trigonal K3NaCr2O8, at 1.5 GPa by revPBE -> calculated band gap 2.9 eV
CaPt2Al9 (P6/mmm), +2% biaxial strain in the (0001) plane by RPBE -> calculated band gap 0.0 eV
AsSb3Se3Te3 (Cm) by PBE+D3 (remark: doubtful: the gap is so narrow that the bands may be crossed or inverted) -> calculated band gap 0.1 eV
CrSi2-type VGe2 by PW91 -> calculated band gap 0.0 eV
ZrO2 (P42/nmc), +3.6% biaxial strain in the (001) plane, other dimensions held by optB88-vdW -> calculated band gap 3.3 eV; vs measured: unstrained ZrO2 (tetragonal, P42/nmc): band gap 5.8 eV
PbZnSe2 (I4/mcm) by HSEsol (remark: doubtful: the step to a band edge, which was taken from another method's bands, may not hold here) -> calculated band gap 0.0 eV
Ag2AlGaS4 (I-4) by WC -> calculated band gap 1.4 eV
B1 BaS by GW (G₀W₀@LDA) -> calculated band gap 3.7 eV; vs measured: band gap 3.8 eV (rock salt, indirect)
Ti3V2Si3 (P63/mcm), -1% biaxial strain in the (10-10) plane by PBEsol -> calculated band gap 0.0 eV
Fe2AsI (P-6m2), on the lattice of Fe2AsBr by r2SCAN+rVV10 -> calculated band gap 0.0 eV
In5GaTe2Se4 (P3m1) by HSE06@PBE (remark: doubtful: the gap is so narrow that the bands may be crossed or inverted) -> calculated band gap 0.1 eV
Li2Pt4BiAsO8 (P4mm) by r²SCAN -> calculated band gap 0.8 eV
ordered Cd0.5Zn0.5O (P3m1), -0.5% biaxial strain in the (0001) plane by r²SCAN (remark: doubtful: the gap is so narrow that the bands may be crossed or inverted) -> calculated band gap 0.0 eV
BN (P-6m2) by GLLB-SC -> calculated band gap 7.2 eV; vs measured: optical gap 6.04 eV (deep-UV cryogenic micro-photoluminescence of the exciton)
Cs6ZnSnSe6 (Cm), on the lattice of Cs6ZnSnS6 by PBE0@PBE -> calculated band gap 3.3 eV
MgZnO2 (R-3m) by optB88-vdW -> calculated band gap 2.6 eV; vs measured: Mg0.5Zn0.5O (alloy): band gap 4.5 eV (film, metastable solid solution)
Sr2TiSnO6 (Fm-3m) by HSE06+D3(BJ) -> calculated band gap 4.9 eV
SnCdTe2 (R-3m) by optB86b-vdW -> calculated band gap 0.0 eV
TiReS2Se2 (Pm), +2% biaxial strain in the (001) plane by LDA -> calculated band gap 0.0 eV
ZnSiN2 (P3m1) by PBE0@PBE -> calculated band gap 2.9 eV
Li2TaNbO6 (C2), +1% uniaxial strain along [010], other dimensions held by PBE -> calculated band gap 3.8 eV
CoNiSi2 (P21), -2.4% uniaxial strain along [100] by PBEsol -> calculated band gap 0.0 eV
Sc2GaN3 (P-3m1), +0.5% biaxial strain in the (0001) plane by HSE06 -> calculated band gap 1.9 eV
Tl4Ga4SSe7 (Pm), +3% biaxial strain in the (001) plane, other dimensions held by vdW-DF-C09 -> calculated band gap 0.0 eV